DFT results

Compound & Space group & Case & Method & Remark & Result & experiment \\
\hline
alpha-Li$_2$O & - & biaxial ε$_∥$ = -1.6%, (111) plane & PBEsol & - & energy relative to the unstrained structure 2.970 meV atom⁻¹; average in-plane normal stress (+ tensile, − compressive) -3.179 GPa & - \\
MgFeO3 & R-3 & -2% uniaxial strain along [0001] & PBEsol & - & DOS within ~0.2 eV of E$_F$ 0.547 states/eV per atom; degree of spin polarisation around E$_F$ -100 %; maximum site-projected spin moment 1.579 Bohr magnetons; energy relative to the unstrained structure 2.524 meV atom⁻¹; uniaxial stress (tension positive) -4.312 GPa & - \\
L12 TaIr3 & Pm-3m & +2.25% biaxial strain in the (001) plane, other dimensions held & PBEsol & without LO-TO splitting & top zone-centre optical mode 160 cm⁻¹ & - \\
rutile TiO$_2$ & - & - & HSEsol & - & computed E$_g$ 3.28 eV & band gap 3.0 eV (rutile, bulk) \\
PbGeTi2O6 & I4mm & - & HSE03 & - & computed smallest direct gap 3.671 eV & - \\
NiCu3 & Cmmm & -2.4% biaxial strain in the (100) plane & PBEsol & - & atomic volume 10.8 Å^3/atom & - \\
face-centered cubic Co & - & - & PBE & - & atomic volume 11.0 Å^3/atom & volume 11.13 Å³/atom (diffraction) \\
K$_2$Na$_6$Ni$_5$O$_{10}$ & Cm, #8 & - & r2SCAN & - & maximum site-projected spin moment 0.550 Bohr magnetons & - \\
tetragonal Ruddlesden–Popper La$_4$Ni$_3$O$_{10}$ & - & +1.5% axial strain along [001] at fixed cross-section & PBEsol & doubtful & maximum site-projected spin moment 0.103 Bohr magnetons & - \\
Ni3Sn2Sb2 & Cm & -2% biaxial strain in the (001) plane & LDA & - & DOS within ~0.2 eV of E$_F$ 0.383 states/eV per atom; energy relative to the unstrained structure 8.381 meV atom⁻¹; average in-plane normal stress (+ tensile, − compressive) -3.896 GPa & - \\
RuNi2Sn & Fm-3m & - & WC & - & DOS within ~0.2 eV of E$_F$ 1.326 states/eV per atom; mean magnitude of the group velocity on the Fermi surface 1.534 10⁵ m/s & - \\
BiSbTe3 & - & sheet, -3% biaxial strain in its plane & PBE+D3(BJ) & - & harmonic mean of the directional hole effective masses 0.226 m0 & - \\
rhombohedral LaAlO$_3$ & R$\bar{3}$c, #167 & +1.6% biaxial strain parallel to (0001), zero out-of-plane strain & PBE & - & ⟨d$_{NN}$⟩ 2.057 Å; shortest O–X distance (X in the first shell) 1.946 Å; longest center-to-vertex distance in the O coordination polyhedron 1.946 Å & - \\
NbReS2Se2 & P-6m2 & - & LDA & - & formation enthalpy -0.68 eV atom⁻¹ & - \\
Na$_3$NbO$_8$ & I$\bar{4}$2m, #121 & - & SevenNet-0 (machine-learned potential) & without LO-TO splitting & top zone-centre optical mode 852 cm⁻¹ & - \\
ordered MoS$_{1.75}$Se$_{0.25}$ & Cm, #8 & biaxial ε$_∥$ = -0.8%, (100) plane & GFN1-xTB (tight binding) & doubtful: it relaxed to a cell whose proportions differ from the given one's by over 8% & computed smallest direct gap 1.197 eV & - \\
YLuV$_2$O$_8$ & I$\bar{4}$m2, #119 & biaxial ε$_∥$ = +1%, (001) plane & PBE & - & atomic volume 13.4 Å^3/atom & - \\
AuInSeTe & P3m1, #156 & pressure: 2 GPa & PBEsol & - & computed E$_g$ 0.00 eV & - \\
Fe & Fm$\bar{3}$m, #225 & biaxial ε$_∥$ = +1.6%, (001) plane & EAM (force field) & - & energy relative to the unstrained structure 1.209 meV atom⁻¹; average in-plane normal stress (+ tensile, − compressive) 0.761 GPa & - \\
TiHf$_2$NbSe$_8$ & Cmm2, #35 & - & r2SCAN & - & formation enthalpy -1.17 eV atom⁻¹ & - \\
GaAlP2 & Cm & -2.25% uniaxial strain along [010] & GFN1-xTB (tight binding) & - & energy relative to the unstrained structure 3.695 meV atom⁻¹; uniaxial stress (tension positive) -2.450 GPa & - \\
AgInCuSn & Pm & -3% uniaxial strain along [001] & PBEsol & - & longest center-to-vertex distance in the Ag coordination polyhedron 3.279 Å; average lateral strain 1.160 % & - \\
C & - & isolated sheet, +2% in-plane uniaxial strain perpendicular to the shortest lattice vector, other dimensions fixed & PBE & - & frequency of the lowest Γ-point optical mode (negative values denote imaginary frequencies) 866.0 cm⁻¹ & - \\
NaBiF2Br2 & P4mm & +1% biaxial strain in the (001) plane & r2SCAN & - & computed smallest direct gap 2.000 eV & - \\
CuAlSSe & R3m, #160 & - & revPBE+D3(BJ) & - & frequency of the lowest Γ-point optical mode (negative values denote imaginary frequencies) 48.48 cm⁻¹ & - \\
Li2Br3 & R-3c & at 2 GPa & PBEsol & - & volume strain ε$_V$ -6.770 % & - \\
half-Heusler CdCuSb & - & - & r2SCAN & - & atomic volume 20.9 Å^3/atom & - \\
LaTaO$_4$ & P$\bar{4}$m2, #115 & - & PBE & doubtful & harmonic mean of the directional hole effective masses 8.152 m0 & - \\
VTiSi$_2$ & Cmmm, #65 & - & PET-MAD-S 1.6 (machine-learned potential) & - & atomic volume 13.6 Å^3/atom & - \\
ordered Hf$_{0.5}$Zr$_{0.5}$O$_2$ & I4$_1$/a, #88 & uniaxial strain ∥ [001]: +0.8% & optB88-vdW & - & electron band mass 0.87 m0 & - \\
orthorhombic tridymite (SiO$_2$) & C222$_1$, #20 & biaxial ε$_∥$ = +2%, (100) plane & PBE & doubtful & harmonic mean of the directional hole effective masses 2.101 m0 & - \\
ordered Ge$_{0.25}$Si$_{0.75}$O$_2$ & C2/m, #12 & - & r2SCAN & - & electron band mass 0.47 m0 & - \\